1. orthorhombic Mg₂Cd₂SeS₃ (space group Pmm2, #25): DFT-r2SCAN static relative permittivity 23.7
2. monoclinic PbSn₂ZnSe₄ (space group Cm, #8): DFT-r2SCAN (remark: doubtful) static relative permittivity 24.7
3. La2Br4ICl (space group Amm2): DFT-PBEsol static relative permittivity 8.7
4. rhombohedral MgSc₂GeO₆ (space group R3, #146): DFT-r2SCAN static relative permittivity 14.6
5. orthorhombic Cd₂Mg₂STe₂Se (space group Amm2, #38): DFT-PBEsol (remark: doubtful) static relative permittivity 9.4
6. cristobalite-type GeO₂ (space group P4₁2₁2, #92), +3% biaxial strain in the (110) plane: DFT-r2SCAN static relative permittivity 5.2 [observed: unstrained GeO2 (P42/mnm): static permittivity 14.5 (single crystal, in the basal plane, infrared reflectance)]
7. tetragonal Li₂BaZrO₄ (space group I4̄2m, #121): DFT-PBEsol static relative permittivity 11.3
8. tetragonal Ca₂SrTi₂O₇ (space group I4/mmm, #139): r²SCAN+D3(BJ) static relative permittivity 173.1
9. Mg2Zn3CdSe4Te2 (space group P1): DFT-PBEsol static relative permittivity 9.7
10. HfSi5C6 (space group R3), -1.5% biaxial strain in the (0001) plane: DFT-r2SCAN static relative permittivity 12.7
11. monoclinic SrCaSn₂TeS₃ (space group Pm, #6): DFT-r2SCAN (remark: doubtful) static relative permittivity 22.6
12. monoclinic Li₂YAlSeS₃ (space group Pm, #6): DFT-r2SCAN static relative permittivity 22.4
13. LiAgTe (space group Cmme): DFT-PBEsol static relative permittivity 8.7
14. monoclinic BaTaNbO₆ (space group Cm, #8), +1.5% uniaxial strain along [001]: DFT-r2SCAN static relative permittivity 14.9
15. monoclinic Hf₂ZrSe₄S₂ (space group Cm, #8): DFT-r2SCAN (remark: doubtful) static relative permittivity 34.5
16. trigonal HfSn₂O₆ (space group P3̄1m, #162), +2.4% uniaxial strain along [0001], other dimensions held: DFT-r2SCAN static relative permittivity 17.4
17. monoclinic BeZn₂CdSeTe₃ (space group Pm, #6): DFT-PBEsol (remark: doubtful) static relative permittivity 10.9
18. orthorhombic Zn₂AsN₃ (space group Cmc2₁, #36): DFT-PBEsol static relative permittivity 11.4
19. trigonal RbCdGaBr₆ (space group P312, #149), on the lattice of RbCdInBr6: DFT-PBEsol static relative permittivity 8.5
20. y-Y₂Si₂O₇: r²SCAN+D3(BJ)-ATM static relative permittivity 9.2
21. cubic Rb₂LiAlF₆ (space group Fm3̄m, #225): N12 static relative permittivity 12.6
22. CaGe4O9 (space group C2), -0.5% biaxial strain in the (010) plane: DFT-PBEsol static relative permittivity 13.7
23. hexagonal CsRbLa₂O₄ (space group P6̄m2, #187): r²SCAN+D3(BJ) static relative permittivity 18.1
24. GaAl5P5As (space group Cm), +2% biaxial strain in the (001) plane: DFT-PBEsol static relative permittivity 11.3